In experiments on Cu2WO4 (P1), the band gap is 1.97 eV (powder, diffuse reflectance). Cu2WO4 (Fmm2) was studied in HSE06, where its calculated minimum direct band gap equals 1.46 eV, its D_calc equals 6.67 g cm⁻³ and its decomposition energy (negative if stable) equals 25 meV/atom. Within HSE06, Ba₂AcTaO₆ (I4/m) is found to have a calculated minimum direct band gap of 5.27 eV. In the lab, Ca2Mg(PO4)2·2H2O (P-1) shows a density of 2.955 g/cm³ (collinsite, single crystal, calculated from X-ray cell). Within HSE06, collinsite (Ca₂Mg(PO₄)₂·2H₂O) is found to have a calculated minimum direct band gap of 7.54 eV, a D_calc of 2.94 g cm⁻³ and a decomposition energy (negative if stable) of 0 meV/atom. AcPaO₄ (R3̄m) was studied in HSE06, where its calculated minimum direct band gap equals 5.15 eV. In experiments on Tl3PS4 (Pnma), the band gap is 2.2 eV (from P K emission and absorption edges, error 0.3 eV, X-ray emission and absorption). Within HSE06, Tl3PS4 (R3m) is found to have a calculated minimum direct band gap of 2.22 eV. Within r2SCAN, PuF₄ (Fmm2) is found to have a calculated minimum direct band gap of 1.77 eV. Within HSE06, CuW₃Te₂I₃ (P1̄) is found to have a calculated minimum direct band gap of 1.36 eV. Within HSE06, Na₆VO₅Br (F4̄3m) is found to have a calculated minimum direct band gap of 4.15 eV.